DFT results

1. HfS3 in P21/m, Ge substituting for S (site 3 of 3), 1 in 24: DD-RSH-CAM (remark: doubtful) calculated widest gap near the Fermi level 0.896 eV [observed: undoped HfS3 (monoclinic P2_1/m, P21/m): band gap = 2.45 eV (single crystal, UV-VIS absorption)]
2. GaAl4Sb5 in I-4, neutral Cu interstitial, 30-atom cell: HSE06 (remark: doubtful: the moment doesn't fit the electron count, so bands are partly filled on this k-mesh) calculated widest gap near the Fermi level 0.833 eV, calculated gap between filled and empty levels 0.000 eV, net spin moment of the cell 0.758 μB, largest spin moment on one atom 0.116 μB [observed: Al0.8Ga0.2Sb (alloy, F-43m): band gap = 1.49 eV (300 K, cast ingot, p-type 8.6e17 to 2.8e18 cm-3, optical)]
3. CdIn2Se4 in I-42m: HISS calculated widest gap near the Fermi level 2.058 eV, calculated gap between filled and empty levels 2.058 eV [observed: CdIn2Se4 (α, P-42m): band gap = 1.51 eV (indirect, absorption edge)]
4. PbB2O3F2 in P31m, neutral missing F atom, 24-site supercell: vdW-DF-C09 calculated widest gap near the Fermi level 3.840 eV, calculated gap between filled and empty levels 0.104 eV
5. Mg2Cr3GaS8 in R-3m, neutral Mg-on-Cr antisite, 28-atom cell: SOGGA (remark: not the ground state) calculated widest gap near the Fermi level 0.477 eV, calculated gap between filled and empty levels 0.000 eV
6. Al2TaNbO8 in Cm, Zn dopant on an Al site (site 1 of 2), sublattice concentration 1/8: r2SCAN calculated widest gap near the Fermi level 3.501 eV, calculated gap between filled and empty levels 0.389 eV
7. Ga3AlAs4 in P3m1, Si dopant on an As site (site 1 of 4), sublattice concentration 1/16: r2SCAN calculated widest gap near the Fermi level 1.021 eV, calculated gap between filled and empty levels 0.000 eV [observed: Ga0.75Al0.25As (alloy, F-43m): band gap = 1.81 eV (film, 300 K, direct, reflectivity)]
8. 6H-SiC: GFN1-xTB (tight binding) calculated widest gap near the Fermi level 2.270 eV, calculated gap between filled and empty levels 2.270 eV [observed: band gap = 3.0 eV (6H, 300 K)]
9. W2Mo2Se5Te3 in Pm, neutral antisite Se on the Te sublattice (site 1 of 3), 24-site supercell: DD-RSH-CAM calculated widest gap near the Fermi level 1.326 eV, calculated gap between filled and empty levels 1.326 eV
10. Mg2C in Fm-3m: DD-r2SCANH calculated widest gap near the Fermi level 1.719 eV, calculated gap between filled and empty levels 1.719 eV
11. La3MnGaS7 in P6_3, neutral missing La atom, 24-site supercell: HSEsol (remark: not the ground state) calculated widest gap near the Fermi level 0.656 eV, calculated gap between filled and empty levels 0.656 eV, net spin moment of the cell 7 μB, largest spin moment on one atom 3.918 μB
12. SnZnO2 in Pm: HSE06 calculated widest gap near the Fermi level 1.928 eV, calculated gap between filled and empty levels 1.928 eV